Computed values

According to LAK, Al<sub>3</sub>PSb<sub>2</sub> (I-4m2, #119) (pressure: 6 GPa) has a cell volume per atom of 25.0 A^3/atom.
At the HSE06 hybrid DFT level, hexagonal Fe<sub>3</sub>Sn ((0001) plane strained biaxially by -2.4%) shows a DOS within ~0.2 eV of E<sub>F</sub> of 0.304 states/eV per atom, a degree of spin polarisation around E<sub>F</sub> of -19.64 %, a highest spin magnetic moment among all atomic sites of 3.036 μB, a strain energy of 6.549 meV atom⁻¹ and a mean in-plane normal stress in the tension-positive convention of -3.867 GPa. Experimentally, unstrained Fe3Sn (P63/mmc) has an ordered moment of 2.2 μB (for Fe, saturation magnetisation).
According to HSE06 hybrid DFT, SnZn (Pm-3m, #221) has a calculated bandgap of 0.00 eV.
At the HSE12s level, molybdenum mononitride (P6<sub>3</sub>/mmc, #194) (+1% strain applied along the [0001] axis) shows a calculated bandgap of 0.00 eV. Measurements on unstrained MoN (P63mc) find a band gap of 0 eV (a metal, no gap).
According to HSE06 hybrid DFT, SrMg2As2 (I4/mmm) has a formation energy per atom of -0.98 eV atom⁻¹.
According to DFT (PBEsol), CTi<sub>3</sub> (R-3c, #167) (remark: without LO-TO splitting) has a maximum zone-center phonon frequency (no LO-TO splitting) of 632 1/cm.
According to HISS, AsIn<sub>4</sub>N<sub>3</sub> (Pm-3m, #221) has a cell volume per atom of 14.9 A^3/atom.
According to LAK, CaLaBiTe (R3m) (remark: doubtful: it includes the strain energy of another functional's geometry) has a formation energy per atom of -1.37 eV atom⁻¹.
At the r²SCAN+D3(BJ) level, N<sub>9</sub>Sb (R-3, #148) (pressure: 8 GPa) shows a length of lattice vector a of 6.783 Å, a lattice parameter c of 17.48 Å, a density ρ of 3.545 g/cm^3, a mean nearest-neighbour (NN) spacing of 1.258 Å, a minimum distance from Sb to its nearest neighbors of 2.180 Å and a maximum distance from Sb to its first-shell neighbors of 2.180 Å.
At the r2SCAN meta-GGA level, AlAuNi<sub>2</sub> (P4/mmm, #123) shows a phonon resistivity ρ<sub>ph</sub> perpendicular to c at T = 300 K of 24.88 μΩ·cm, a phonon-limited electrical resistivity ρ<sub>c</sub> at 300 K of 18.20 μΩ·cm, an electron-phonon mass enhancement parameter λ of 0.118 and an electron mean free path at 300 K of 13.37 nm.
According to PET-OMat-S (machine-learned potential), Eu<sub>4</sub>Pt (P2/m, #10) (remark: without LO-TO splitting) has a maximum zone-center phonon frequency (no LO-TO splitting) of 114 1/cm.
At the DFT (PBEsol) level, BaGeNi (P4/nmm, #129) shows a resistivity ρ at 300 K of 47.2 μΩ·cm.
At the OFR2 level, Bi<sub>2</sub>CdGe (I-42d, #122) shows a cell volume per atom of 33.9 A^3/atom.
At the PET-OMAD-S (machine-learned potential) level, Au2CuSbS4 (I-42m) shows a bulk modulus B of 75 GPa.
According to PET-OMat-S (machine-learned potential), Lu<sub>2</sub>MgN (P6<sub>3</sub>/mmc, #194) has a cell volume per atom of 20.3 A^3/atom.
At the AM05 level, Sr2Sn4Sb3As (Cm) shows a cell volume per atom of 31.0 A^3/atom.
According to DFT (PBEsol), Cu<sub>2</sub>LaSc (P4/mmm, #123) has a DOS within ~0.2 eV of E<sub>F</sub> of 0.847 states/eV per atom, a ⟨v<sub>F</sub>⟩ of 4.027 10⁵ m/s, a G<sub>VRH</sub> of 31.44 GPa, a Young's modulus (Voigt–Reuss–Hill average) of 82.81 GPa, a single-crystal elastic constant C11 of 106.3 GPa and a single-crystal elastic constant C12 of 52.21 GPa.
At the DFT (PBEsol) level, AlAuLaZn<sub>2</sub> (Imm2, #44) shows a DOS within ~0.2 eV of E<sub>F</sub> of 0.614 states/eV per atom, a G<sub>VRH</sub> of 29.79 GPa, a Young's modulus (Voigt–Reuss–Hill average) of 80.48 GPa, a ħω_p (directional average) of 4.697 eV, a product of resistivity and electron mean free path, averaged over directions of 12.95 10⁻¹⁶ Ω m² and a ν (Hill average) of 0.351.
At the DFT (PBEsol) level, Ag<sub>2</sub>Br<sub>6</sub>GeSn (R3, #146) (uniaxial ε_[0001] = -4.5%, ε<sub>⊥</sub> = 0) shows a wavenumber of the lowest-lying optical phonon at the Brillouin zone centre (negative if imaginary) of 31.35 1/cm.
At the r2SCAN meta-GGA level, aluminum(III) oxide (Pnma, #62) (remark: doubtful: the cells may differ in a second way, such as a distortion that only some of them made, so their differences needn't come from the stated change) shows a density ρ of 3.167 g/cm^3. Experimentally, Al2O3 (phase not stated) has a density of 3.95 g/cm³.
At the vdW-DF2 level, O<sub>6</sub>RuSrTe (P312, #149) (pressure: 10 GPa) shows a total magnetic moment per atom of 0.22 μB/atom.
According to DFT (PBEsol), ZrPt2Cu (I4/mmm) has a bulk modulus B of 215 GPa.
According to PET-OMat-S (machine-learned potential), TlCoF6 (R-3) has a single-crystal elastic constant C44 of 38.97 GPa, a ν (Hill average) of 0.145, a longitudinal sound velocity v<sub>l</sub> (polycrystalline) of 3.040 km/s, a transverse acoustic velocity v<sub>T</sub> in polycrystalline form of 1.958 km/s and a θ<sub>D</sub> from elastic constants of 268.2 K.
At the r2SCAN meta-GGA level, ditantalum pentoxide (C2/m, #12) (remark: doubtful: a label or description may not fit the structure that was computed) shows a formation energy per atom of -2.94 eV atom⁻¹. As measured, Ta2O5 (β, orthorhombic) has a formation enthalpy of -3.0313 eV/atom.